ThDy (space group #221) / GGA-PBEsol (remark: not the ground state) / total magnetic moment per atom 2.23 μB/atom
CuAlO2 (space group #156) / GGA-PBE / volume per atom 11.5 A^3/atom; vs expt.: CuAlO2 (R-3m): volume = 10.04 Å³/atom (diffraction)
HfO2 (space group P42/nmc), -1.5% biaxial strain in the (001) plane, other dimensions held / SCAN / electron effective mass 0.86 mₑ
simple cubic Bi, at 0.5 gigapascals / PET-MAD-S 1.6 (machine-learned potential) / bulk modulus B 49 GPa; vs expt.: Bi (R-3m) at ambient pressure: bulk modulus = 31 GPa (polycrystal)
In4Ga3As7 (space group R3m), -3% biaxial strain in the (0001) plane / HSE06+D4 / theoretical direct band gap 0.531 eV
zinc-blende LiBr / PBE0 / theoretical direct band gap 6.936 eV; vs expt.: LiBr (rock salt, Fm-3m): band gap = 7.6 eV (mostly low-temperature values)
HfTi2Nb3C5N (space group #8), +4.5% shear deformation between [001] and [010] / CHGNet 0.3.0 (machine-learned potential) / total energy per atom referenced to zero strain 7.376 meV/atom / shear stress component 4.812 GPa
Mo6PtAl (space group #200), biaxially strained by +0.8% in the (110) plane / GGA-PBEsol / density 10.87 g/cm^3 / mean nearest-neighbor separation 2.518 angstrom / min. Al–1NN distance 2.743 angstrom / longest Al–neighbour distance in the first coordination sphere 2.772 angstrom / strain component in the direction normal to (110) -0.667 %